LDA run on CdSc2S4 thiospinel finished: volume = 21.2 Å³ per atom
SevenNet-l3i5 (machine-learned potential) run on austenite (Fe) (remark: not the ground state) finished: volume = 10.7 Å³ per atom [experiment: volume 11.58 Å³/atom (diffraction)]
MACE-MPA-0 (machine-learned potential) run on HfWCSi (R3m), -1% uniaxial strain along [1-100] finished: volume = 14.0 Å³ per atom
rev-vdW-DF2 run on ZnGeS2 (P4/nmm), under 2 GPa pressure finished: volume = 22.1 Å³ per atom
PBE run on NiTiSi2 (P4/mmm), uniaxial strain ε = +2.4% along [001] finished: volume = 13.0 Å³ per atom
PBE run on TaCr5N6 (P-6m2), -1.5% biaxial strain in the (0001) plane finished: volume = 8.4 Å³ per atom
SevenNet-l3i5 (machine-learned potential) run on Zr3Si3N8 (R3), uniaxial strain ε = +0.8% along [0001] finished: volume = 12.0 Å³ per atom
PBE run on Pd2CaGe2 (I4/mmm) finished: volume = 19.3 Å³ per atom
PBEsol run on K2Si2O5 (I41/a), under biaxial strain of -1% in the (110) plane finished: volume = 16.3 Å³ per atom [experiment: unstrained K2Si2O5 (Cc): volume 15.15 Å³/atom (150 K, diffraction)]
PBE+D3(BJ) run on VAuO2 (R-3m), uniaxial strain ε = +2.25% along [0001] finished: volume = 13.6 Å³ per atom
MACE-MPA-0+D3(BJ) (machine-learned potential) run on TaSbO5 (Pm) (remark: doubtful) finished: volume = 14.1 Å³ per atom
vdW-DF-cx run on Cu5In3O4 (C2/m) finished: volume = 15.7 Å³ per atom
SCAN run on GaSb finished: volume = 28.8 Å³ per atom
non-SCC DFTB (tight binding) run on SiO2 (Pna21), +3.6% uniaxial strain along [010] finished: volume = 14.5 Å³ per atom [experiment: unstrained SiO2 (P3221): volume 12.57 Å³/atom (diffraction)]
PBEsol run on rutile HfO2 (P42/mnm) finished: volume = 12.4 Å³ per atom [experiment: HfO2 (P21/c): volume 11.53 Å³/atom (diffraction)]
SevenNet-0 (machine-learned potential) run on Sn3Si2 (Cm), under biaxial strain of -3% in the (001) plane finished: volume = 28.4 Å³ per atom